Calculated properties

Calculations on Cs2NaSbCl6 double perovskite with r2SCAN+rVV10 yield a volume of 30.3 Å³/atom. With r2SCANh, we obtain for PdSi26C27 [F-43m] a density of 3.44 g/cm³ and an energy above competing phases of 109 meV/atom. With r2SCAN+rVV10, we obtain for a (100) slab of BaAuGa [P2_13] a surface energy of 0.93 J/m2. Calculations on D022 HfAl3 with r2SCAN+rVV10 yield a density of 6.36 g/cm³, an energy above competing phases of 14 meV/atom, a cohesive energy of 4.90 eV/atom and a states at Fermi level of 0.29 per eV per atom. Calculations on NiGeO3 [R-3] with HSE06 yield a calculated least direct gap of 4.86 eV. Calculations on a (510) slab of Ti3Ni7 [C2/m] with RPBE yield an adsorption energy of whole H2 in RPBE of -0.10 eV. Calculations on InAsSe [Pnma] with HSE06 yield a calculated least direct gap of 1.27 eV and a calculated band gap with spin-orbit coupling of 1.24 eV. With r2SCAN+rVV10, we obtain for the (110) surface of La5IrPb2 [Pbam] a surface energy of 1.02 J/m2. With r2SCAN, against HSE06's band edges, we obtain for Cr on Si's site in beta-Si3N4 [P63/m] a defect's donor level, below the conduction-band bottom of 4.72 eV, a defect's acceptor level, above the valence-band top of 2.97 eV, a defect's deepest level, from the nearer band edge of 2.80 eV, a peak of the defect's emission of 2.18 eV and a defect's classical barrier to capture of 1.52 eV. Calculations on Sc5Co2Ir [I4/mcm] with r2SCAN yield a volume of 18.4 Å³/atom. Calculations on Ca8Ge7SbO24 [P-1] with r2SCANh yield a density of 5.20 g/cm³ and an energy above competing phases of 107 meV/atom. Calculations on La3Ga4 [Immm] with r2SCAN yield a volume of 26.3 Å³/atom. Calculations on ScSbO4 [Pbcn] with r2SCAN+rVV10 yield a density of 5.39 g/cm³, an energy above competing phases of 36 meV/atom and a cohesive energy of 5.65 eV/atom. Calculations on HgCd2S3 [Cc] with HSE06+D3 yield a calculated least direct gap of 1.57 eV, a calculated band gap with spin-orbit coupling of 1.56 eV, a density of 5.86 g/cm³ and an energy above competing phases of 5 meV/atom. With r2SCAN, we obtain for the (0001) surface of hcp Co [P63/mmc] a work function of 5.00 eV. In the lab, it shows a work function of 5.2 eV (single crystal, (0001) face, angle-resolved photoemission). Calculations on a (100) slab of Ca4As2Se [I-42d] with the study of adsorption in HSE06+D4 (starting from r2SCAN's structures) (remark: at this coverage) yield an adsorption energy of H by HSE06+D4 of 0.85 eV. Calculations on a (001) slab of K2NiF4-type Ca2SiO4 with r2SCAN yield a surface energy of 0.90 J/m2. With r2SCAN, we obtain for a dilute Sn solute in Ag20Au15Sn [Pmm2] (remark: with the Sn on Ag) a heat of solution of the dopant of 0.14 eV, a heat of solution of the dopant at saturation of 0.29 eV, a change of volume by one atom of the dopant of 5.4 Å³ and a binding energy of the dopant with a vacancy of 0.21 eV. Calculations on a (10-11) slab of Hf3O [R-3c] with r2SCAN yield a work function of 3.23 eV. With PBEsol, we obtain for a (112) slab of Mo2NiB2 [Immm] (NM calculation) a work function of 4.97 eV. With r2SCAN+rVV10, we obtain for LaOTeSe2 [P4/nmm] a calculated band gap of 0.00 eV. Calculations on NiPdSn2 [P2_1/m] with r2SCAN yield a formation energy of -0.32 eV/atom. With G0W0 with spin-orbit coupling, we obtain for Y2Mo4O15 [P2_1/c] a calculated band gap of 5.75 eV. In experiments on it, the band gap is 3.5 eV (monoclinic, powder, UV-vis diffuse reflectance). Calculations on BaCd2Sb2 [P-3m1] with r2SCAN+rVV10 yield a shear modulus of 19 GPa and a Young's modulus of 50 GPa.